Simulation summary

Ni$_8$Pt$_2$Fe [C2/m, monoclinic], (100) slab, 12.3 Å film by r²SCAN => magnetic moment 0.93 μB/atom
lithium niobate-type TiMgO$_3$ by AM05 => formation energy -2.91 eV/atom [lab value: TiMgO3 (R-3): formation enthalpy = -1570 kJ/mol (298 K, Kubaschewski's thermochemical tables)]
In$_3$AgTi$_{12}$ [P4/mmm, tetragonal], V$_\text{In}^{0}$ center (site 1 of 2), 32-atom cell, from the pure elements by GGA-PBEsol => formation energy 3.56 eV
SnPbBi$_2$O$_6$ [R3, rhombohedral] by HSE => electron effective mass 0.82 m_e
AlLiKCsH$_6$ [F-43m, cubic] by r²SCAN => formation energy -0.31 eV/atom
Ti2Ge [P-62m], (10-10) surface, 17.9 Å film by r²SCAN => density of states within about 0.2 eV of the Fermi level 0.792 states/eV per atom
SnAuZr$_6$ [Pm-3, cubic], Cd$_\text{Sn}$ center, 1 in 4 by AM05 => density of states within about 0.4 eV of the Fermi level 0.916 states/eV per atom
Ga$_2$HgS$_2$Se$_2$ [C2, monoclinic], V$_\text{Ga}^{0}$ center (site 2 of 2), 35-atom cell by HSE => calculated gap between filled and empty levels 1.181 eV, net spin moment of the cell 1 μB, largest spin moment on one atom 0.334 μB
TlOCl [Pmmn, orthorhombic], 2D sheet, 1 layer by HSE06+D3 => calculated band gap 2.26 eV
Au5Ag, (10-10) film, about 9 Å thick ({11-20} on the underlying hexagonal axes), with Ni for the outermost Au by r²SCAN (remark: doubtful) => work function 4.33 eV
V$_2$TaN [C2/m, monoclinic], (001) slab, 8.4 Å film by r²SCAN (remark: doubtful) => surface energy 3.47 J/m2
rock-salt HgS [Fm-3m] by GGA-PBEsol => volume 20.4 Å³/atom [lab value: HgS (F-43m): volume = 25.05 Å³/atom (diffraction)]
AuBa$_2$Si [R3m, rhombohedral], (11-20) slab, 4.4 Å film by r²SCAN+SOC => work function 2.45 eV
Bi$_3$Au$_3$Ba [P6$_3$/m, hexagonal], (0001) slab, 7.2 Å film by HSEsol+SOC (remark: doubtful: the gap is so narrow that the bands may be crossed or inverted) => calculated band gap 0.10 eV
Ga$_2$In$_2$PAs$_3$ [Fmm2, orthorhombic], In$_\text{i}^{0}$ center, 32-atom cell, from the pure elements by DFT-LDA (remark: doubtful: it includes the strain energy of another functional's geometry) => formation energy 2.93 eV
Ga$_2$InTe$_3$ [Cm, monoclinic] by r²SCAN+D3(BJ) => calculated band gap 1.12 eV
Bi$_2$NiAu [P-3m1, trigonal], (10-10) slab, 7.5 Å film by vdW-DF3-opt1 => density of states within about 0.2 eV of the Fermi level 0.616 states/eV per atom
InGaSb2 [Pm], Ge substituting for Sb (site 5 of 6), 1 in 12 by GGA-PBEsol => calculated gap between filled and empty levels 0.000 eV
CdZnMg$_2$SSe$_3$ [Cm, monoclinic] by r²SCAN => volume 25.0 Å³/atom
ordered Sc$_{0.875}$Al$_{0.125}$N [Pmmm, orthorhombic], O$_\text{N}$ center (site 1 of 4), 1 in 16 by GGA-PBEsol => calculated gap between filled and empty levels 0.000 eV
MgNi2In4 [R-3m] by GGA-PBEsol => density of states within about 0.4 eV of the Fermi level 0.481 states/eV per atom
HfSn2GeO8 [Cmmm] by GGA-PBEsol (remark: without LO-TO splitting) => highest zone-center phonon 773 cm-1
Hf$_2$MgC [R-3m, rhombohedral], (11-20) slab, 9.8 Å film by HSE => density of states within about 0.2 eV of the Fermi level 0.562 states/eV per atom
NiGeO$_3$ [R-3, rhombohedral], (11-20) slab, 4.9 Å film by GGA-PBEsol => magnetic moment 0.40 μB/atom
HgCdGeSe$_4$ [I-4, tetragonal] by GGA-PBEsol => calculated band gap 0.61 eV
Zr3PtPd2Zn3 [P-62m], (10-10) surface, 12.3 Å film by r²SCAN => mean distance to the nearest neighbour 2.655 Å, distance between the film's outermost nuclei 10.61 Å, shortest distance between two atoms 2.591 Å
CdHgSTe [R3m, rhombohedral], As$_\text{S}$ center, 1 in 7 by r²SCAN+D4 => calculated gap between filled and empty levels 0.000 eV
SnPdS [P2$_1$3, cubic] by r²SCAN => volume 19.6 Å³/atom
Ni$_3$Co$_8$Fe [P-31m, trigonal], (10-10) slab, 3.7 Å film by PBEsol+DMFT => largest lasting moment of a d shell in the paramagnet 2.180 μB, largest instantaneous moment of a d shell 2.552 μB
GaNiCoTi [F-43m, cubic], (110) slab, 8.2 Å film by GGA-PBEsol => work function 4.48 eV
paraelectric SbSI, P$_\text{Sb}$ center, 1 in 8 by HSE06+D3(BJ) => calculated widest gap near the Fermi level 2.223 eV, calculated gap between filled and empty levels 2.223 eV [lab value: undoped SbSI (paraelectric orthorhombic Pnma): band gap = 1.89 eV (single crystal, 300 K, optical absorption spectroscopy)]
WMoSr$_4$O$_8$ [Cmmm, orthorhombic] by r²SCAN => density of states within about 0.4 eV of the Fermi level 0.251 states/eV per atom, spin polarisation near the Fermi level -69.99 %, largest spin moment on one atom 1.909 μB